Calculated properties

Formula, Symmetry, Case, measured, Theory, Remark, Result
Rh2CoPb, I4/mmm, -, -, PBEsol+DMFT, -, largest long-lived d-shell local moment in the paramagnetic state 1.825 Bohr magnetons; largest instantaneous d-shell magnetic moment 1.971 Bohr magnetons
Pb2Zn5S7, R3m, -, -, DFT-HSE06, -, theoretical minimum vertical band gap 1.290 eV; direction-averaged hole mass mh (harmonic mean) 2.342 m_e
CaPt₃CuB (calcium platinum copper boride), P6/mmm, -, -, DFT-r2SCAN, -, formation enthalpy -0.72 eV/atom
HgTlAsSe, R3m, -, -, rMGGAC, -, mean density of states in a window of roughly ±0.2 eV centred on EF 0.020 states/eV per atom
Ru8GaGe2, Immm, -, -, DFT-r2SCAN, -, formation enthalpy 0.10 eV/atom
intermetallic NbPt₃, P2₁/m, -, -, SG4, -, mean density of states in a window of roughly ±0.4 eV centred on EF 0.520 states/eV per atom
cubic perovskite BaTiO₃, -, -, -, DFT-r2SCAN, -, structural energy difference relative to the Amm2 form 8.32 meV/atom
Si, C2/m, +3.6% isotropic strain within the (010) plane, unstrained Si (phase not stated): band gap = 1.12 eV (near room temperature), GW (G0W0 from PBE), -, theoretical band gap 1.16 eV
intermetallic Ta₃Mo₄, R3m, -, -, r2SCAN-L, doubtful: it includes the strain energy of another functional's geometry, structural energy difference relative to the I4/mmm form 56.72 meV/atom
Sr₂LaNbO₆ (strontium lanthanum niobium oxide), C2/m, -, -, DFT-PBEsol, -, volume 14.9 A^3/atom
intermetallic Fe₂Pt₅Zn, I4/mmm, -, -, PBEsol+DMFT, -, largest long-lived d-shell local moment in the paramagnetic state 2.536 Bohr magnetons; largest instantaneous d-shell magnetic moment 2.787 Bohr magnetons
HfPdNiGa, F-43m, -, -, PBEsol+SOC, -, mean density of states in a window of roughly ±0.2 eV centred on EF 0.640 states/eV per atom
MgV₂O₆ (magnesium vanadium oxide), P3̄1m, -, -, HSE12, -, theoretical minimum vertical band gap 3.498 eV
intermetallic CoPt₃Al₂, P4mm, using the CoNi₃Al₂ cell parameters, -, DFT-PBEsol, -, mean density of states in a window of roughly ±0.2 eV centred on EF 0.673 states/eV per atom
monoclinic Ca₂Nb₂O₇, -, -, Ca2Nb2O7 (phase not stated): band gap = 4.3 eV (powder), DFT-PBEsol, -, theoretical band gap 3.13 eV
intermetallic Ti₂Nb₂WRu₃, P4mm, -, -, DFT-PBEsol, -, formation enthalpy -0.38 eV/atom
intermetallic NiAl, P2₁3, -, NiAl (Pm-3m): bulk modulus = 166 GPa, DFT-PBEsol, -, incompressibility 167 GPa
intermetallic BaLi₄Bi₂, R3̄m, -, -, DFT (LDA), doubtful: it includes the strain energy of another functional's geometry, formation enthalpy -0.76 eV/atom
Al2Ga2S5Se, C2, -0.75% biaxial strain in the (001) plane, -, DFT-PBEsol, -, electron effective mass 0.43 m_e
Al₃SbAs₂, P3̄m1, "ordering with P3̄m1 symmetry, 17% of pairs unlike", -, DFT-r2SCAN, -, volume 20.0 A^3/atom
Pd3Pt3Ge8, P2/m, P2/m order with 100% unlike pairs, -, DFT-r2SCAN, -, mean density of states in a window of roughly ±0.4 eV centred on EF 0.333 states/eV per atom
Ag₅SbS₄, C2/m, -, Ag5SbS4 (Cmc21): volume = 21.06 Å³/atom (diffraction), DFT-PBEsol, -, volume 19.2 A^3/atom
PbGe₃O₈, C2/m, -0.8% uniaxial deformation along [010], -, DFT-r2SCAN, -, longest Pb–neighbour distance in the first coordination sphere 2.146 Å; average Poisson strain 0.297 %
intermetallic V₁₀Cr, C2/m, -, -, DFT-PBEsol, -, mean density of states in a window of roughly ±0.4 eV centred on EF 1.516 states/eV per atom; shear modulus (VRH average) 33.56 GPa; aggregate Young's modulus Y (VRH) 95.43 GPa; ν (Hill average) 0.422; longitudinal sound velocity vl (polycrystalline) 6.107 km/s; transverse sound velocity vt of the polycrystalline aggregate 2.248 km/s
ilmenite-type ZnSiO3, R-3, +1.2% uniaxial strain along [0001], -, DFT-HSE06, -, theoretical band gap 5.77 eV
tetragonal PbTiO₃, -, shear strain of +2.25% between the [110] and [001] directions, -, DFT-PBEsol, doubtful: it relaxed to a cell whose proportions differ from the given one's by over 8%, direction-averaged hole mass mh (harmonic mean) 0.479 m_e; ΔE vs. the undeformed cell 1.104 meV/atom; shear stress 1.247 GPa
GaTeS, P2₁/c, -, -, DFT-r2SCAN, -, median optical excitation energy 1.913 eV
double perovskite Ba2YSbO6, Fm-3m, -, -, mBJ, -, median optical excitation energy 10.17 eV
intermetallic CaAuGa, Pnma, shear strain of +3.6% between the [001] and [100] directions, -, DFT-r2SCAN, -, mean density of states in a window of roughly ±0.4 eV centred on EF 0.453 states/eV per atom; ΔE vs. the undeformed cell 2.042 meV/atom; shear stress 0.822 GPa
Pb₅ZnSe₆ (lead zinc selenide), C2/m, +3% uniaxial deformation along [001], -, DFT-r2SCAN, -, theoretical band gap 0.83 eV
SrPtGe₃ (strontium platinum germanide), I4mm, -1.5% isotropic strain within the (001) plane, -, PET-OMat-S (machine-learned potential), -, ΔE vs. the undeformed cell 3.461 meV/atom; mean in-plane stress σ∥ (positive = tensile) -1.724 GPa
Na₃TaF₈ (sodium tantalum fluoride), C2/c, +1% isotropic strain within the (100) plane, -, B1WC, -, theoretical band gap 6.78 eV